First-principles data

RPBE predicts that LiCaPb2 in F-43m, cubic (at the lattice parameters of LiCaIn2) (remark: without LO-TO splitting) has a maximum zone-center phonon frequency (no LO-TO splitting) of 256 cm⁻¹.
LDA gives TaTi3Si4 in Pmmm (-1.2% biaxial strain in the (100) plane) an electronic DOS in a window of about ±0.2 eV centered on the Fermi energy of 0.572 states/eV per atom, an energy difference ΔE with respect to the unstrained lattice of 3.044 meV/atom and a mean in-plane stress (negative in compression) of -2.679 GPa.
PBEsol gives InAlPAs in R3m, rhombohedral ((10-10) biaxial strain, ε∥ = +2%, ε⊥ = 0) a calculated energy band gap of 0.4 eV.
MACE-MPA-0 (machine-learned potential) gives Hf3Ru3BiAs2 in P3, trigonal (+1.5% equibiaxial strain in (0001)) an energy difference ΔE with respect to the unstrained lattice of 4.931 meV/atom and a mean in-plane stress (negative in compression) of 2.823 GPa.
r2SCAN predicts that Au3In3N2Bi2 in P4mm, tetragonal has an electronic DOS in a window of about ±0.2 eV centered on the Fermi energy of 0.395 states/eV per atom.
PBEsol gives Ni6GeSi in P4/mmm, tetragonal (+2% equibiaxial strain in (001)) an energy difference ΔE with respect to the unstrained lattice of 7.694 meV/atom and a mean in-plane stress (negative in compression) of 5.641 GPa.
GW (G0W0@LDA) gives ZnBe2N2 in P-3m1 a calculated energy band gap of 4.8 eV.
r2SCAN predicts that Cu2AlGaO4 in Imm2 (-1% biaxial strain in the (001) plane) has a volume of 10 Å3/atom.
PBE predicts that yttrium oxide in R-3c, rhombohedral ((0001) biaxial strain, ε∥ = +1.5%, ε⊥ = 0) (remark: without LO-TO splitting) has a maximum zone-center phonon frequency (no LO-TO splitting) of 541 cm⁻¹. Measurements on unstrained Y2O3 (Ia-3) find a highest zone-centre phonon of 592 cm⁻¹ (powder, Raman).
optB88-vdW predicts that Fe3NiB4 in Pm, monoclinic has a magnetic moment per atom of 0.3 μB per atom.
LAK gives AlGa3N4 in P-43m, cubic (at the lattice parameters of Sc3AlN4) a mh* (harmonic average over directions) of 0.367 m₀.
PET-MAD-S 1.6 (machine-learned potential) gives Ti3MoSi3Ge in Pm, monoclinic (-3% axial strain in the [100] direction) an energy difference ΔE with respect to the unstrained lattice of 3.780 meV/atom and a σ (uniaxial, tension positive) of -3.077 GPa.
PBEsol gives LaScSi2O7 in C2 (+0.8% biaxial strain in the (010) plane) a mh* (harmonic average over directions) of 2.362 m₀.
GW (G0W0@PBEsol) gives MgZnO2 in Pmc21, orthorhombic (+3% axial strain in the [100] direction) a calculated Eg^dir of 3.837 eV. Measurements on MgZnO2 (alloy, P63mc) find a band gap of 4.5 eV (film).
HSE06+D3(BJ) gives Zn2SeTe in Pmn21 a calculated energy band gap of 1.9 eV. Experimentally, ZnSe0.5Te0.5 (alloy, F-43m) has a band gap of 2.3 eV.
PBE predicts that Ta3W2Ru5 in P2/m, monoclinic has a unit cell dimension a of 6.967 angstrom, a length of lattice vector b of 3.001 angstrom, a lattice parameter c of 7.547 angstrom, a calculated density of 15.04 g cm⁻³, an average nearest-neighbor distance of 2.640 angstrom and a lattice parameter β (conventional cell) of 97.85 °.